| crystal | symmetry | system | method | remark | result | experimental value |
|---|---|---|---|---|---|---|
| Zn2CdMg2O5 | Cm | neutral missing Mg atom (site 2 of 2), relative to the pure elements, supercell of 30 atoms | r²SCAN | - | energy of formation 8.93 eV | - |
| Sb2Se3 | Pnma | two-dimensional crystal, 2L | PBEsol+D3 | - | valence band maximum below the vacuum level 4.87 eV | Sb2Se3 (orthorhombic, Pbnm setting, Pnma): ionisation energy = 5.13 eV ((100) face, XPS valence band edge and secondary electron cut-off) |
| BiSb3Te6 | Pm | - | r2SCAN0 | - | calculated energy band gap 1.19 eV | BiSb3Te6 (alloy, R-3m): band gap = 0.17 eV (FTIR absorption edge) |
| SnO2 | - | (001) film, about 8 Å thick, with Si for the outermost Sn | RPBE | - | E_vac − E_CBM 7.37 eV | - |
| LaCuPt4 | Cmmm | - | r²SCAN | - | density 15.09 g cm⁻³; average nearest-neighbour interatomic distance 2.700 Å; lattice parameter a 5.481 Å; lattice parameter b 8.978 Å; unit-cell parameter c 4.397 Å; mean bond length at the Cu site for 6-fold coordination 2.634 Å | - |
| CuLaO2 | - | thin (11-20)-oriented layer, ca. 8 Å thick, outermost lanthanum exchanged for indium | GGA-PBE | - | valence band maximum below the vacuum level 5.03 eV | - |
| Al2CuCo | P4/mmm | (110)-oriented surface, 4.0 Å slab | LDA | doubtful | workfunction 4.70 eV | - |
| Si2N2O | - | thin (010)-oriented layer, approximately 8 Å thick | HSE06@PBE | - | valence band maximum below the vacuum level 7.50 eV | - |